First-principles data

| Crystal | Symmetry | Case | Method | Remark | Computed E_g [eV] | measured |
|---|---|---|---|---|---|---|
| monoclinic NaAsS₂ | P2₁/c | - | B3LYP | it relaxed far from the starting structure | 2.4 | band gap = 2.23 eV |
| orthorhombic CsPbI₂Br | Pnma | - | PBE0 | - | 3.1 | - |
| marcasite-type RuP2 | Pnnm | on the r2SCAN structure | QSGW with the vertex | - | 0.9 | band gap = 0.8 eV (298 K, handbook value) |
| monoclinic KEuGeS₄ | P2₁ | - | RPBE | - | 0.0 | band gap = 1.71 eV (monoclinic) |
| pretulite (scandium phosphate) | - | - | r²SCAN0 | - | 7.9 | optical gap = 7.5 eV (powder, exciton peak in VUV luminescence excitation spectrum) |
| russellite bismuth tungstate | - | r2SCAN-optimized structure | r²SCANh | - | 3.3 | - |
| tetragonal Cs₂Ag₂TiS₄ | P4₂/mcm | at the r2SCAN+rVV10 geometry | G0W0@PBE | - | 2.9 | band gap = 2.44 eV (optical absorption) |
| P-phase sodium niobate | Pbcm | - | r²SCANh | - | 3.7 | band gap = 3.3 eV (perovskite) |